DFT results

Calculations on InAl7N2P6 (Pmm2) with PET-OMAD-S (machine-learned potential) (remark: without LO-TO splitting) yield a maximum zone-center phonon frequency (no LO-TO splitting) of 561 cm⁻¹.
Calculations on B11 TiAu (P4/nmm) (-2% biaxial strain in the (001) plane) with BEEF-vdW (remark: doubtful) yield an E(ε) − E(0) of 5.774 meV per atom.
Calculations on antiperovskite FeCo3N (+2.4% strain applied along the [110] axis) with PBEsol yield a volume of 10 Å3/atom.
Calculations on the barium manganese niobium oxide Ba2MnNbO6 (Fm-3m) (nonmagnetic calculation) with AM05+SOC (remark: doubtful: it includes the strain energy of another functional's geometry) yield an E − EFM (FM-initialized reference) of 759.8 meV per Mn atom.
With PET-MAD-S 1.6 (machine-learned potential), we obtain for Zn2GaAl (C2/m) (-2.4% biaxial strain in the (001) plane) a volume of 15 Å3/atom.
With PBEsol, we obtain for the strontium cobalt palladium oxide SrCoPdO6 (P-31m) (+2% strain applied along the [0001] axis) (remark: doubtful) a volume of 13 Å3/atom.
With HISS, we obtain for ScB12 (Fm-3m) a calculated VBM–CBM gap of 0.0 eV. In experiments on ScB12 (phase not stated), the band gap is 0 eV (a metal, no gap).
Calculations on C12H8O4S4 (C2221) (-2.4% isotropic strain within the (001) plane) with SevenNet-l3i5+D3(BJ) (machine-learned potential) yield a volume of 10 Å3/atom. Measurements on unstrained C12H8O4S4 (C2221) find a volume of 11.22 Å³/atom (293 K, diffraction).
With HSE06, we obtain for GdCuSTe (R-3m) (uniaxial ε_[0001] = +1%, ε⊥ = 0) a total magnetic moment per atom of 1.8 Bohr magnetons per atom.
Calculations on Zn2HfSe4 (I-42m) with SevenNet-0 (machine-learned potential) yield a formation enthalpy of -0.8 eV atom⁻¹.
With HSE06, we obtain for the Mg-Lu-Al compound Mg3Lu4Al (P4/mmm) an elastic stiffness coefficient c33 of 70.70 GPa, an elastic stiffness coefficient c44 of 62.23 GPa, a Poisson's ratio νH in the Hill approximation of 0.215, an aggregate compressional wave velocity VP of 3.855 km s⁻¹, an aggregate shear-wave velocity VS of 2.323 km s⁻¹ and a Debye temperature from elastic constants of 261.4 K.
Calculations on AuGaSnSe4 (I-4) with HSE06 yield a formation enthalpy of -0.4 eV atom⁻¹.
Calculations on PbCdSeTe (P2/m) with optPBE-vdW (remark: doubtful: it includes the strain energy of another functional's geometry) yield a formation enthalpy of -0.4 eV atom⁻¹.
Calculations on C2H7N3S2 (P-1) (at 2 GPa) with PBEsol+D3 yield a conduction-band effective mass of 1.45 mₑ.
With BLYP, we obtain for La2PdCuSb2O2 (P-4m2) a DOS near EF (about ±0.2 eV) of 0.465 states/eV per atom.
Calculations on delafossite ScCuO2 (R-3m) (+4.5% biaxial strain in the (0001) plane) with AM05 yield a conduction-band effective mass of 0.75 mₑ.